First-principles data

crystal  space group  case  theory  magnetization M [μ_B/atom]  expt.
Heusler Co₂MnSi(110) slab  Fm3̄m, cubic  3.9 Å thick layer  DFT (PBEsol)  1.12  -
hexagonal FeGe(101̄0) slab  P6/mmm, hexagonal  5.7 Å thick layer  DFT-LDA  0.95  -
tetragonal CaMnSi(100) slab  P4/nmm, tetragonal  3.9 Å thick layer  DFT-LDA  1.02  -
orthorhombic Ni₂PdPt(110) slab  Pmmm, orthorhombic  6.5 Å thick layer  DFT-LDA  0.55  -
CeTe  -  slab cut parallel to the (110) plane, t ≈ 8 Å, outermost Ce atoms replaced with Bi  r2SCAN meta-GGA  0.15  -
tetragonal As₂CaCo₂(100) slab  I4/mmm, tetragonal  8.0 Å thick layer  WC  0.00  -
inverse Heusler Mn2RuSi  F-43m  (110) surface, 4.1 Å film  DFT (PBEsol)  2.03  -
Fe3Ni  Cmmm  (010) surface, 3.9 Å film  WC  2.25  -
ferrite (Fe)  -  -  r2SCAN meta-GGA  2.62  saturation moment per atom = 2.22 μB (magnetization)
trigonal CrMnTe₂  P3̄m1, trigonal  -  DFT-LDA  1.95  -
B2 MnNi(110) slab  -  10.1 Å thick layer  DFT (PBE)  2.15  -
fcc Co  -  -  r2SCAN meta-GGA  1.82  saturation moment per atom = 1.751 μB (β)